Calculated properties

hexagonal magnesium diboride, (11-20) biaxial strain, ε = -0.8% | r2SCAN | volume 9.4 Å³/atom [lab value: unstrained MgB2 (P6/mmm): volume = 9.68 Å³/atom (diffraction)]
α-magnesium | LDA | volume 21.7 Å³/atom [lab value: volume = 23.24 Å³/atom (diffraction)]
ZrRu3 (Pm-3m) | PBEsol | volume 15.0 Å³/atom
Hf2TiC2N (P3m1) | r2SCAN | volume 11.5 Å³/atom
GeSi7 (P3m1) | LDA | volume 20.0 Å³/atom
alpha-scandium, -1.5% [0001] uniaxial strain | PET-OMAD-S (machine-learned potential) | volume 23.5 Å³/atom [lab value: unstrained Sc (P63/mmc): volume = 24.97 Å³/atom (diffraction)]
delafossite YCuO2 (R-3m) | PBEsol | volume 15.1 Å³/atom
C11b TaNi2 | PBE | volume 13.3 Å³/atom [lab value: volume = 13.11 Å³/atom (diffraction)]